compound & space group & case & observed & method & remark & theoretical smallest direct gap [eV] \\
\hline
cubic SrF2 & Fm-3m & - & - & GGA-PBEsol & - & 6.946 \\
elpasolite AgBiBr$_{6}$Cs$_{2}$ & - & - & AgBiBr6Cs2 (Fm-3m): smallest direct gap 2.5 eV (film, optical absorption) & HSE & - & 3.214 \\
AuO$_{2}$Y & P6$_{3}$/mmc, no. 194 & on the lattice of YAgO2 & - & HSE & - & 3.381 \\
NiAs-type MgSe & P63/mmc & - & MgSe (zincblende, F-43m): band gap 4.0 eV & HSE06@PBE & - & 3.457 \\
OZn & F$\bar{4}$3m, no. 216 & +1.2% uniaxial strain along [110] & unstrained OZn (zinc blende, F-43m): band gap 3.27 eV & PBE+D3(BJ) & - & 0.613 \\
stishovite (O$_{2}$Si) & - & - & optical gap 8.75 eV (single crystal, 290 K, optical absorption threshold) & revPBE & - & 5.264 \\
rhombohedral BaO$_{3}$Ti & R3m, no. 160 & +1.5% uniaxial strain along [0001] & unstrained BaO3Ti (P4mm): smallest direct gap 3.05 eV (298 K, optical absorption) & r²SCAN & - & 3.208 \\
LaSCl & P4/nmm & - & - & GGA-PBEsol & - & 0.905 \\
C$_{2}$PtRb$_{2}$ & P$\bar{3}$m1, no. 164 & on the lattice of Cs2PtC2 & - & HSE & - & 1.587 \\
CuAu-ordered GaAlAs2 & P-4m2 & +1.6% uniaxial strain along [001], other dimensions held & - & HSE06@PBE & - & 1.722 \\
wurtzite AlN & - & +2.4% uniaxial strain along [1-100] & unstrained AlN (wurtzite, P63mc): band gap 6.2 eV (300 K, direct) & PBEsol0 & - & 6.020 \\
rutile GeO2 & P42/mnm & +3% biaxial strain in the (001) plane, other dimensions held & unstrained GeO2 (rutile, P42/mnm): band gap 4.68 eV (10 K, optical absorption) & HSE03 & - & 2.714 \\
half-Heusler GeHfPt & - & +2.4% uniaxial strain along [001] & - & AM05 & - & 1.188 \\
cubic CdTe & - & -2% uniaxial strain along [111] & unstrained CdTe (F-43m): band gap 1.5 eV (bulk) & revPBE+D3(BJ) & - & 0.792 \\
Al$_{2}$GaN$_{3}$ & P3m1, no. 156 & - & Al2GaN3 (alloy, P63mc): band gap 4.87 eV (film, optical transmittance and reflectance) & PBE0 & - & 5.044 \\
TiSiC2 & P3m1 & +1% uniaxial strain along [1-100] & - & LDA & doubtful: the k-points may have missed a band edge, or a crossing of bands & 1.017 \\
Cd2MgS3 & I-4m2 & - & - & LDA & - & 1.495 \\
BN & Fmm2, no. 42 & at 4 GPa & BN (hexagonal (layered), P63/mmc): smallest direct gap 6.42 eV (film, 300 K, photocurrent excitation spectroscopy) & GW (G0W0@PBE) & - & 6.100 \\
CuAu-ordered Ga$_{0.5}$Al$_{0.5}$N & - & - & - & HSE & - & 4.174 \\
zincblende BP & - & at 2 GPa & BP (F-43m): smallest direct gap 4.25 eV (film, photo- and electroreflectance) & GW (G0W0@PBE) & - & 4.298 \\
rhombohedral AlLaO$_{3}$ & R$\bar{3}$c, no. 167 & - & band gap 5.6 eV (perovskite) & BLYP & - & 4.062 \\
zinc-blende ZnSe & F-43m & +1% uniaxial strain along [001] & unstrained ZnSe (zincblende, F-43m): band gap 2.82 eV (0 K) & HSE06@PBE & - & 2.339 \\
rocksalt MgS & - & +2% biaxial strain in the (001) plane, other dimensions held & - & GW (G0W0@PBE) & - & 4.900 \\
Ge$_{2}$Si & I4$_{1}$/amd, no. 141 & - & - & LDA & - & 0.458 \\